DFT results

TiVO4 [I-4m2], started as F222 by SevenNet-0 (machine-learned potential) => volume 11.6 Å³/atom
CaIn2Si2O8 [P-3c1] by PBE => volume 15.3 Å³/atom
AlZn [No. 221] by PET-MAD-S 1.6 (machine-learned potential) => volume 15.5 Å³/atom
ordered Hf0.5Zr0.5N [No. 123], +1.6% biaxial strain parallel to (001) by r²SCAN => volume 12.1 Å³/atom
Sn3Se2Te [P-3m1], -0.75% biaxial strain in the (0001) plane by SevenNet-0 (machine-learned potential) => volume 29.2 Å³/atom
MoCoNiCu [I-4m2] by PET-MAD-S 1.6 (machine-learned potential) => volume 11.8 Å³/atom
ZnSnO2 [P4/nmm] by rev-vdW-DF2 => volume 17.1 Å³/atom
germanium oxide (GeO2) [No. 141] by PBE+D3(BJ) => volume 10.7 Å³/atom [lab value: GeO2 (P42/mnm): volume = 9.22 Å³/atom (diffraction)]
As6Nb5 [No. 193] by PBEsol => volume 18.2 Å³/atom
ordered Cd0.25Mg0.75O [No. 8] by WC => volume 13.1 Å³/atom
Al2N4NbO2Ta [No. 1] by PBE => volume 16.6 Å³/atom
ordered Hf0.25Zr0.75O2 [No. 115] by SevenNet-0 (machine-learned potential) => volume 11.6 Å³/atom